Computed values

MACE-MPA-0 (machine-learned potential) predicts that Y6AlGaC2 in Fm-3m has a cell volume per atom of 22.9 A^3/atom.
r2SCAN meta-GGA predicts that ordered NbAs0.5P0.5 in Imm2 has a formation energy per atom of -0.95 eV atom⁻¹.
HSE06 hybrid DFT predicts that Lu2AsBi in R-3m has a calculated band gap of 0.00 eV.
AM05 gives VCrB2 in Amm2 (10 GPa) a D(E) averaged from about 0.2 eV below to about 0.2 eV above E_F of 0.525 states/eV per atom and an average electron speed at the Fermi level of 3.660 10⁵ m/s.
DFT (PBEsol) predicts that ScY3Ag2 in P4/mmm has an intrinsic resistivity at 300 K of 48.8 μΩ cm.
r2SCAN meta-GGA gives InTaO4 in C2/m (+1.5% uniaxial strain along [010]) (remark: without LO-TO splitting) a highest phonon wavenumber at q = 0 (without LO–TO splitting) of 912 cm-1. Experiment gives unstrained InTaO4 (P2/c) a highest zone-centre phonon of 829 cm⁻¹ (powder, Raman scattering).
PET-MAD-S 1.6 (machine-learned potential) gives Sc3ZrAs2 in P-4m2 a cell volume per atom of 20.0 A^3/atom.
rVV10 gives MgSbO2F in P2_1/m a formation energy per atom of -2.37 eV atom⁻¹.
SCAN+rVV10 predicts that Cs2AcLaTeS3 in Pm has a cell volume per atom of 36.0 A^3/atom.
PBEsol+DMFT gives ScCo2Ag in P4/mmm a highest long-lived on-site d-electron moment in the paramagnetic (PM) phase of 0.697 Bohr magnetons, a highest instantaneous on-site magnetic moment of the d electrons of 1.506 Bohr magnetons and a quasiparticle mass renormalization of 2.228.
TM gives Ag2CuGeS4 in I-4 a D(E) averaged from about 0.2 eV below to about 0.2 eV above E_F of 0.744 states/eV per atom.
DFT-LDA predicts that MgIn2SnAs4 in I-42m has a formation energy per atom of -0.26 eV atom⁻¹.
optB88-vdW gives Cu2HfS3 in C2/m a calculated minimum direct energy gap of 0.777 eV.
rev-vdW-DF2 predicts that Co5As in Cmmm has a calculated band gap of 0.00 eV.
PET-MAD-S 1.6 (machine-learned potential) gives TaVPd2Si4 in P4/mmm a lowest zone-centre optic mode frequency (negative when imaginary) of 70.78 cm-1.
r2SCAN meta-GGA gives In7N3Sb4 in R3 (at 2 GPa) a cell volume per atom of 24.0 A^3/atom.